Computed values

As measured, CdAl2Se4 (I-4) has a band gap of 3.08 eV (13 K, optical energy gap). As measured, CdAl2Se4 (tetragonal, chalcopyrite type, I-4) has a density of 4.54 g/cm³ (calculated from X-ray cell). Within HSEsol, CdAl$_2$Se$_4$ (Amm2) is found to have a calculated least direct gap of 1.72 eV and a density of 4.49 g/cm³.

Within DFT-r2SCAN, LuAP (LuAlO$_3$) is found to have a volume of 9.9 Å³ per atom.

Within DFT-r2SCAN, TaWB$_4$ (P$\bar{6}$m2) is found to have a density of 11.34 g/cm³, a cohesive energy of 7.11 eV/atom and a states at Fermi level of 0.48 per eV per atom.

Within HSEsol, RbInTe$_2$ (I4/mcm) is found to have a net moment of 0.00 μB per atom.

Within DFT-PBE, Ba$_3$Ir$_4$Sn$_4$ (I$\bar{4}$3m) is found to have a net moment of 0.00 μB per atom.

Cs$_2$AgYCl$_6$ (Fm$\bar{3}$m) was studied in GW (G0W0@r2SCAN), where its calculated band gap equals 6.32 eV.

Within DFT-r2SCAN, Sr$_6$NiCdSn (Immm) is found to have a density of 4.05 g/cm³, an energy above competing phases of 86 meV/atom, a cohesive energy of 2.44 eV/atom and a states at Fermi level of 0.59 per eV per atom.

NaHf$_2$N$_3$ (Immm) was studied in DFT-r2SCAN, where its net moment equals 0.00 μB per atom.

hexagonal W$_2$N$_3$ was studied in DFT-r2SCAN, where its volume equals 11.5 Å³ per atom.

LuAuSe2 (C2/m) was studied in r2SCAN+rVV10, where its energy of formation equals -1.21 eV per atom.

CuPdAsS$_2$ (Cmc2$_1$) was studied in DFT-PBE, where its volume equals 18.1 Å³ per atom.

Bi$_4$MnTe$_4$ (R$\bar{3}$m) was studied in r2SCAN+rVV10, where its volume equals 33.1 Å³ per atom.

LaMoO$_3$ (R$\bar{3}$c) (transition: Néel) was studied in r2SCAN+U fit to orders, mean field, where its mean-field Néel temperature by the fit to orders equals 416 K.

Within DFT-r2SCAN, Ba$_2$Ga$_3$Si (P6/mmm) is found to have a net moment of 0.00 μB per atom.

LaMn$_4$B$_4$ (P4$_2$/n) was studied in DFT-PBE, where its largest atomic moment equals 1.12 μB, its magnetisation equals 0.54 T, its size of the spin polarisation at Fermi level equals 63 % and its lead of parallel spins over the best other order equals 31 meV per magnetic atom.

Within DFT-PBEsol, Ti$_5$Sn$_2$Si (I4/mcm) is found to have a calculated band gap of 0.00 eV.